DFT results

plumbous oxide, sheet by HSE06@PBE → calculated smallest valence-to-conduction band gap at the same k-point 3.411 eV
Zn2Cd4SeTe5 [Pmm2], +0.8% biaxial strain in the (010) plane by r2SCAN → harmonic mean of the directional hole effective masses 0.221 m0, strain energy 0.813 meV per atom, average in-plane stress (σxx + σyy)/2 (tensile > 0) 0.620 GPa
TaNb3Si8 [C222] by PET-OMat-S (machine-learned potential) → K0 172 GPa
β-germanium(II) telluride by mBJ → calculated band gap Eg 0.15 eV [lab value: GeTe (amorphous): optical gap 0.7 eV (298 K, Tauc gap)]
Co5Ag6Cu [P3m1], -3.6% biaxial strain in the (10-10) plane by PBE → volume per atom 14.1 Å³/atom
aluminium arsenide, biaxially strained by +1.5% in the (001) plane, cell otherwise fixed by PBE+D3(BJ) → calculated smallest valence-to-conduction band gap at the same k-point 1.731 eV [lab value: unstrained AlAs (cubic, F-43m): smallest direct gap 2.95 eV]
Sc3In2GaN6 [C2/m] by PET-OMAD-S (machine-learned potential) → G_VRH 120.7 GPa, isotropic Young's modulus in the Voigt–Reuss–Hill (VRH) scheme 299.4 GPa
wurtzite indium monoantimonide [P63mc] by LDA (remark: without LO-TO splitting) → ω_max(Γ) 185 1/cm [lab value: InSb (zincblende, F-43m): highest zone-centre phonon 179.6 cm⁻¹ (300 K, polarized micro-Raman)]
perovskite potassium trifluoronickelate, uniaxially strained by -2.4% along [110] by PET-OMat-S (machine-learned potential) → volume per atom 13.3 Å³/atom
YScAl2N4 [Pmm2] by LDA (remark: doubtful: it includes the strain energy of another functional's geometry) → formation energy per atom -1.78 eV atom⁻¹
AlGa2PAs2 [P3m1] by r2SCAN → unit-cell edge length a 3.961 angstrom, c 9.700 angstrom, D_calc 4.375 g/cm^3, average nearest-neighbor distance 2.410 angstrom, shortest Ga–neighbor distance in the first coordination shell 2.373 angstrom, longest Ga bond length in the first coordination shell 2.447 angstrom
FeAgK2F6 [Fm-3m] by PBE+U (remark: not the ground state) → largest local spin magnetic moment μ_spin 4.342 μB
Si2CGe [P3m1] by LDA → density of states within about 0.2 eV of the Fermi energy 0.186 states/eV per atom
Cd4S3Te [P3m1] by PET-MAD-S 1.6 (machine-learned potential) (remark: without LO-TO splitting) → ω_max(Γ) 291 1/cm
BaCu2PAs [P4mm] by PBEsol → formation energy per atom -0.35 eV atom⁻¹
GaInAsSb [Pmm2] by PBE → D_calc 5.303 g/cm^3, average nearest-neighbor distance 2.627 angstrom, unit-cell edge length a 4.360 angstrom, lattice constant b 4.393 angstrom, c 6.232 angstrom, average nearest-neighbor distance at the 4-coordinate Ga site 2.624 angstrom
hexagonal gallium monophosphide, +4.5% equibiaxial strain in (11-20) by PBEsol → strain energy 43.59 meV per atom, average in-plane stress (σxx + σyy)/2 (tensile > 0) 7.423 GPa
GeZr3O8 [C222] by MACE-MPA-0+D3(BJ) (machine-learned potential) → lowest zone-center optical phonon frequency (negative if imaginary) 81.44 1/cm
Zn3CTe [Pmmm] by LDA → unit-cell edge length a 3.358 angstrom, lattice constant b 3.839 angstrom, c 6.458 angstrom, D_calc 6.697 g/cm^3, average nearest-neighbor distance 2.163 angstrom
gold by revPBE → volume per atom 18.3 Å³/atom [lab value: volume 16.88 Å³/atom (293 K, diffraction)]
MoW3O12 [Pmm2], -2.4% equibiaxial strain in (001) by PBE (remark: doubtful) → harmonic mean of the directional hole effective masses 1.583 m0, strain energy 20.05 meV per atom
iridium monosilicide [Pm-3m] by r2SCAN → volume per atom 13.3 Å³/atom [lab value: IrSi (Pnma): volume 13.99 Å³/atom (diffraction)]
Pd2GeSi [Pmn21], -2% equibiaxial strain in (100) by PBEsol → longest Si bond length in the first coordination shell 2.866 angstrom, lattice strain perpendicular to the (100) planes 3.098 %
lithium metaniobate [C2/m] by PBE (remark: doubtful: it includes the strain energy of another functional's geometry) → energy relative to the R-3 phase 27.01 meV per atom